Q: What does DFT (r2SCAN) give for CaPd₃B (space group P4mm, tetragonal) (+3% [001]/[110] shear strain)?
A: The D(E) averaged from about 0.2 eV below to about 0.2 eV above EF is 0.342 states/eV per atom, the strain-induced change in total energy is 0.572 meV atom⁻¹ and the shear stress τ is 0.382 GPa.

Q: What does DFT (PBEsol) give for LaInSe₂ (space group Amm2, orthorhombic) (remark: doubtful: the k-mesh, or the interpolation on it, may be too coarse)?
A: The direction-averaged CLTE at 300 K is 15.65 ppm/K and the thermodynamic Grüneisen parameter γth at 300 K is 1.891.

Q: What does DFT (PBEsol) give for RbYLuF₇ (space group Amm2, orthorhombic) (using the CsYLuF₇ cell parameters)?
A: The lowest Γ-point phonon frequency excluding acoustic modes (imaginary reported as negative) is 44.02 cm⁻¹, the direction-averaged optical dielectric constant is 2.224 and the static refractive index n(0) averaged over directions is 1.491.

Experimentally, Cu2ZnSnS4 (I-4) has a = 5.436, c = 10.835 Å (powder XRD) and a density of 4.547 g/cm³ (kesterite, powder, X-ray density, X-ray diffraction).
Task: estimate the DFT (r2SCAN) result for CZTS (space group I4̄, tetragonal).
Answer: lattice parameter along the a axis 5.414 Å, lattice parameter c 10.82 Å, density ρ 4.601 g/cm³, average nearest-neighbour interatomic distance 2.322 Å, smallest first-neighbour distance of copper 2.299 Å and longest Cu–neighbour distance in the first coordination sphere 2.302 Å

Q: What does DFT (r2SCAN) give for InGaAl2P3As (space group Cm)?
A: The ε(0) is 11.0.

Task: estimate the PET-OMat-S (machine-learned potential) result for Rb2TeBr4I2 (space group I4/m).
Answer: B0 7 GPa

Q: What does DFT (r2SCAN) give for Ca₂OS (space group R3̄m, rhombohedral)?
A: The lowest Γ-point phonon frequency excluding acoustic modes (imaginary reported as negative) is 166.9 cm⁻¹, the lattice thermal conductivity at 300 K, averaged over x, y and z is 5.789 W m-1 K-1, the phonon thermal conductivity perpendicular to the c-axis at 300 K is 5.006 W m-1 K-1, the c-axis lattice thermal conductivity at 300 K is 7.355 W m-1 K-1 and the average κL at 300 K (isotopically pure) is 5.881 W m-1 K-1.

In experiments on unstrained GeAsSe (Pnna), the volume is 24.94 Å³/atom (diffraction).
Q: What does rVV10 give for GeAsSe (space group Pnna, orthorhombic) (+0.75% strain applied along the [010] axis)?
A: The cell volume per atom is 26.7 Å³/atom.

Q: What does MACE-MPA-0 (machine-learned potential) give for CdAl₂SeTe₃ (space group P1, triclinic) (using the ZnAl₂SeTe₃ cell parameters)?
A: The lowest Γ-point phonon frequency excluding acoustic modes (imaginary reported as negative) is 52.51 cm⁻¹.

Q: What does DFT (PBEsol) give for IrSi2 (space group Pnnm)?
A: The cell volume per atom is 15.4 Å³/atom.

Task: estimate the hybrid DFT (HSE06) result for ScGaAl2N4 (space group Pmm2).
Answer: calculated minimum direct band gap 3.828 eV

Task: estimate the DFT (LDA) result for Pb₂ZnSe₂Te (space group P3̄m1, trigonal).
Answer: lowest Γ-point phonon frequency excluding acoustic modes (imaginary reported as negative) -35.75 cm⁻¹

Task: estimate the MACE-MPA-0 (machine-learned potential) result for calcium metavanadate (space group C2/m, monoclinic) (-1% strain applied along the [001] axis) (remark: doubtful: it relaxed to a cell whose proportions differ from the given one's by over 8%).
Answer: cell volume per atom 16.2 Å³/atom

Q: What does vdW-DF-cx give for Au₄Ca₄BiSb₃ (space group P4̄3m, cubic)?
A: The D(E) averaged from about 0.4 eV below to about 0.4 eV above EF is 0.090 states/eV per atom and the energy relative to the composition-weighted average of AuCaBi and AuCaSb in their F4̄3m forms is 1.635 meV atom⁻¹.

Task: estimate the SOGGA result for ZrSc7Sn4 (space group I-42m).
Answer: cell volume per atom 22.9 Å³/atom

Task: estimate the WC result for NaLi2BrI2 (space group I4/mmm).
Answer: calculated minimum direct band gap 3.897 eV

Task: estimate the hybrid DFT (HSE06) result for Y4CuZn (space group P4/mmm) (on the lattice of Y4AgZn).
Answer: lowest Γ-point phonon frequency excluding acoustic modes (imaginary reported as negative) 54.44 cm⁻¹

Task: estimate the rVV10 result for Sn₃S₅Se (space group P31m, trigonal).
Answer: calculated minimum direct band gap 1.011 eV

Task: estimate the rVV10 result for TiNbNi₂Zn₂ (space group P3̄m1, trigonal) (pressure: 5 GPa).
Answer: D(E) averaged from about 0.2 eV below to about 0.2 eV above EF 0.463 states/eV per atom

In the lab, unstrained TaSe2 (P63/mmc) shows a volume of 21.67 Å³/atom (diffraction).
Task: estimate the HSE06+D3(BJ) result for 1T-tantalum diselenide (+1.6% strain applied along the [112̄0] axis).
Answer: cell volume per atom 20.4 Å³/atom

Q: What does Stillinger-Weber (force field) give for Cd₄Zn₂SeS₃Te₂ (space group C2, monoclinic) (ε_biax = -4.5% in the (001) plane, all other strains zero) (remark: without LO-TO splitting)?
A: The highest Γ-point phonon frequency is 459 cm⁻¹.

Task: estimate the SevenNet-0 (machine-learned potential) result for TaMoC2 (space group R3m).
Answer: cell volume per atom 11.1 Å³/atom

Q: What does PET-OMat-S (machine-learned potential) give for triclinic CaGe₂O₅ ((100) biaxial strain, ε = +2%)?
A: The strain-induced change in total energy is 7.571 meV atom⁻¹ and the average of the two in-plane principal stresses (tension taken as positive) is 4.995 GPa.

Task: estimate the MACE-MPA-0 (machine-learned potential) result for Pb₃GeO₈ (space group R3̄, rhombohedral) (remark: doubtful: the cell and its end members may not have kept one structure).
Answer: energy relative to the composition-weighted average of PbO₂ and GeO₂ in their Pa3̄ forms 21.48 meV atom⁻¹